Cd1 S1 Se5 Zn5 (Cm), neutral Zn-site vacancy (site 5 of 5), 36-atom cell, from the pure elements | SevenNet-0 (machine-learned potential) | E$_{form}$: 2.43 eV
Bi1 F1 O3 S1 (P2$_{1}$/m), (010) surface plane, 14.2 Å film | DFT (PBEsol) | ionization potential (IP): 6.25 eV
La2 Zn2 Zr3 (R3m), (11$\bar{2}$0) surface plane, 12.7 Å film | DFT (PBEsol) | WF: 3.43 eV
SrHfO3 (Pnma), Ba substituting for Sr, 1 in 8 | r2SCAN+rVV10 | calculated widest band gap in the vicinity of the Fermi level: 4.705 eV | calculated E$_{LUMO}$ − E$_{HOMO}$: 4.705 eV [experiment: SrHfO3 (Pnma): band gap = 6.1 eV (film, spectroscopic ellipsometry)]